When HgZnTe2 in P-4m2 is calculated with Stillinger-Weber (force field) (remark: without LO-TO splitting), the highest zone-center phonon is 260 cm-1.
We ran DFT (r2SCAN) on Bi2 Cr1 O6 V1 in C2/c, monoclinic and found that its magnetic moment is 0.50 μB/atom.
We ran DFT (PBEsol) on Cu2O in Pn-3m and found that its lattice constant a is 4.249 Å, its density is 6.196 g/cm³, its mean distance to the nearest neighbour is 1.840 Å, its shortest distance from O to its first shell of neighbours is 1.840 Å and its longest distance from O to its first shell of neighbours is 1.840 Å. In experiments on it, a = 4.27 Å (cuprite, 299 K) and the density is 6.14 g/cm³ (cuprite, 298 K, specific gravity).
We ran DFT (r2SCAN) on an atomically thin sheet of Cd1 Mo1 O6 Te1 and found that its lattice constant a is 5.278 Å, its mean distance to the nearest neighbour is 1.864 Å, its height between the outermost atoms is 7.824 Å, its shortest distance from O to its first shell of neighbours is 1.709 Å and its longest distance from O to its first shell of neighbours is 1.888 Å.
When NiAl7 in I4/mmm (+2.4% biaxial strain in the (001) plane) is calculated with DFT (PBEsol) (remark: doubtful), the energy relative to the unstrained cell is 11.94 meV/atom.
When Cd1 Mg1 Te4 Zn2 in Pm, monoclinic is calculated with PBE+SOC, the formation energy is -0.47 eV/atom.
We ran DFT-LDA on Bi2S3 in R-3m and found that its shear modulus (Hill average) is 29.85 GPa, its Young's modulus (Hill average) is 74.21 GPa, its elastic constant C11 is 107.7 GPa, its elastic constant C12 is 30.61 GPa and its elastic constant C13 is 30.54 GPa. Experimentally, Bi2S3 (Pnma) has a Young's modulus of 41.5 GPa.
When Ge3 Sn2 Te5 in Cm, monoclinic (+2.4% (001) biaxial strain) is calculated with DFT (PBE), the volume is 30.5 Å³/atom.
When Co3AlB6O15 in R3 is calculated with PBE+U, the lattice constant a is 11.51 Å and the lattice constant c is 6.557 Å.
When a sheet of BiSbSe3 is calculated with HSE03 (remark: doubtful), the electron affinity is 4.85 eV.
When AgAu4Al in P-6m2 is calculated with BLYP, the volume is 19.0 Å³/atom.
We ran PET-OMAD-S+D3(BJ) (machine-learned potential) on Ag1 Cl4 In1 in C2/m, monoclinic (+0.75% (100) biaxial strain) and found that its energy relative to the unstrained cell is 0.556 meV/atom and its mean in-plane stress, positive in tension is 0.489 GPa.